Simulation summary

formula & space group & case & method & remark & result & measured \\
\hline
TiO$_{2}$ (titanium(IV) oxide) & P3$_{2}$21, trigonal & - & r2SCAN0 & - & calculated VBM–CBM gap 6.11 eV & TiO2 (anatase, I41/amd): band gap = 3.2 eV (bulk value) \\
Ge2Si3 & Cm & -1% biaxial strain in the (010) plane & DFT-PBEsol & - & calculated direct band gap 0.771 eV & - \\
CSiO$_{4}$ & F-43m, cubic & - & DFT-PBE & - & minimum optical phonon frequency ω$_{min}$ at the Γ point (imaginary modes negative) -218.0 cm-1 & - \\
klockmannite cupric selenide & - & +2.4% biaxial strain in the (0001) plane & PET-OMAD-S (machine-learned potential) & - & atomic volume 20.1 Å^3/atom & unstrained CuSe (P63/mmc): volume = 19.31 Å³/atom (diffraction) \\
ordered Mg$_{2}$Ge$_{0.5}$Si$_{0.5}$O$_{4}$ & P3m1, trigonal & +1.6% uniaxial strain along [0001], other dimensions held & DFT-r2SCAN & - & average nearest-neighbour interatomic distance 1.810 Å; shortest center-to-vertex distance in the Si coordination polyhedron 1.635 Å; first-shell Si bond distance (max.) 1.659 Å & - \\
Ta$_{2}$O$_{5}$ (tantalum(V) oxide) & C2/m, monoclinic & -1.5% biaxial strain in the (001) plane & optB88-vdW & - & atomic volume 13.2 Å^3/atom & unstrained Ta2O5 (Pmmm): volume = 12.73 Å³/atom (diffraction) \\
In2Ga3AsN4 & P1 & +2.4% uniaxial strain along [001], other dimensions held & DFT-r2SCAN & - & electron effective mass m* 0.06 mₑ & - \\
Li$_{13}$Sn$_{5}$ & P-3m1, trigonal & at 9 GPa & WC & - & density of states within about 0.4 eV of the Fermi energy 0.165 states/eV per atom & - \\
Li2CdSiTe4 & I-4 & - & PET-OMAD-S (machine-learned potential) & - & B$_{0}$ 27 GPa & - \\
cubic dipotassium hexabromorhenate & - & +2.4% biaxial strain in the (001) plane, other dimensions held & DFT-PBE & not the ground state & largest single-site spin moment (m$_{max}$) 2.356 μB; strain-induced change in total energy 2.339 meV atom⁻¹; direction-averaged in-plane stress σ$_{ip}$ (positive for tension) 0.489 GPa & - \\
zinc-blende BP & F-43m & -2% uniaxial strain along [110] & DFT-PBE & - & minimum optical phonon frequency ω$_{min}$ at the Γ point (imaginary modes negative) 801.5 cm-1 & - \\
Pd$_{3}$NiSi$_{4}$ & R3, rhombohedral & - & MACE-MPA-0 (machine-learned potential) & - & B$_{0}$ 138 GPa & - \\
ordered In$_{0.5}$Ga$_{0.375}$Al$_{0.125}$N & Pm, monoclinic & - & GFN1-xTB (tight binding) & - & Debye temperature from elastic constants 346.2 K & - \\
Ti3VO8 & C222 & - & DFT-PBEsol & doubtful & density of states within about 0.4 eV of the Fermi energy 0.281 states/eV per atom; spin polarisation in the vicinity of the Fermi level 87.18 % & - \\
InAlN2 & P3m1 & - & SevenNet-l3i5 (machine-learned potential) & - & enthalpy of formation -0.58 eV/atom & - \\
Sc3CoGeSi & Pnma & - & DFT-PBE & - & lattice parameter a 10.82 Å; b 4.015 Å; lattice constant c 10.07 Å & - \\
Nb2CuAl & Pmmm & - & DFT-r2SCAN & - & first-shell Al bond distance (max.) 2.831 Å & - \\
CoNi$_{3}$Al$_{8}$ & P4/mmm, tetragonal & - & SevenNet-l3i5 (machine-learned potential) & without LO-TO splitting & highest phonon wavenumber at q = 0 (without LO–TO splitting) 333 cm-1 & - \\
MoS$_{2}$ (molybdenum(IV) sulfide) & - & 2D form & DFT-PBE & - & EA 4.28 eV & - \\
In$_{2}$GaPAs$_{2}$ & P3m1, trigonal & - & DFT-PBE & - & stiffness matrix element C44 26.70 GPa; Hill-averaged Poisson ratio 0.270; empirically estimated Vickers hardness 4.432 GPa; polycrystalline P-wave velocity 4.323 km/s; transverse wave speed c$_{T}$ in a polycrystalline solid 2.426 km/s; Debye temperature from elastic constants 269.1 K & - \\
TaSi$_{4}$C$_{5}$ & P3m1, trigonal & -1.5% biaxial strain in the (0001) plane & DFT-PBEsol & - & atomic volume 10.8 Å^3/atom & - \\
ordered CeSn$_{0.5}$Si$_{0.5}$O$_{4}$ & I-4m2, tetragonal & -2% biaxial strain in the (110) plane & DFT-PBE & - & minimum optical phonon frequency ω$_{min}$ at the Γ point (imaginary modes negative) 74.95 cm-1 & - \\
t-hafnium dioxide & - & - & rVV10 & - & energy relative to the Pca21 phase 24.50 meV atom⁻¹ & - \\
Pt (platinum) & - & - & DFT-r2SCAN & - & density of states within about 0.2 eV of the Fermi energy 1.760 states/eV per atom; mean Fermi speed 4.318 10⁵ m/s; arithmetic mean of the Voigt and Reuss shear moduli 53.57 GPa; Hill Young's modulus E$_{H}$ 150.8 GPa; stiffness matrix element C11 331.5 GPa; stiffness matrix element C12 242.6 GPa & shear modulus = 62.2 GPa, Young's modulus = 168 GPa (293 K), C11 = 347 GPa (cubic, single crystal, 298 K), C12 = 251 GPa (fcc) \\
NdV$_{6}$Ge$_{5}$Si & Cmcm, orthorhombic & - & DFT-PBE & - & lattice parameter a 8.480 Å; b 18.25 Å; lattice constant c 5.276 Å & - \\
SrCl$_{2}$ (strontium dichloride) & Pnnm, orthorhombic & - & GW (G0W0@LDA) & - & calculated VBM–CBM gap 7.96 eV & SrCl2 (Fm-3m): band gap = 7.5 eV \\
beta′-AgZn & Pm-3m, cubic & - & MACE-MPA-0 (machine-learned potential) & without LO-TO splitting & highest phonon wavenumber at q = 0 (without LO–TO splitting) 141 cm-1 & - \\
Ca$_{2}$PbBr$_{6}$ & P-3m1, trigonal & - & DFT-PBE & - & calculated VBM–CBM gap 3.10 eV & - \\
ordered HfSn$_{0.5}$Si$_{0.5}$O$_{4}$ & I-4m2, tetragonal & -4.5% biaxial strain in the (110) plane, other dimensions held & DFT-PBEsol & - & strain-induced change in total energy 84.37 meV atom⁻¹; direction-averaged in-plane stress σ$_{ip}$ (positive for tension) -27.42 GPa & - \\
CaAl$_{2}$HfO$_{6}$ & R32, rhombohedral & - & DFT-PBE & - & calculated VBM–CBM gap 3.95 eV & - \\
ordered GeTe$_{0.75}$S$_{0.25}$ & - & 2D form, +2.4% biaxial strain in its plane & PBE0@PBE & - & calculated direct band gap 2.196 eV & - \\
Mn$_{2}$PBr & R3m, rhombohedral & - & rev-vdW-DF2 & doubtful & density of states within about 0.2 eV of the Fermi energy 0.541 states/eV per atom; spin polarisation in the vicinity of the Fermi level -23.31 % & - \\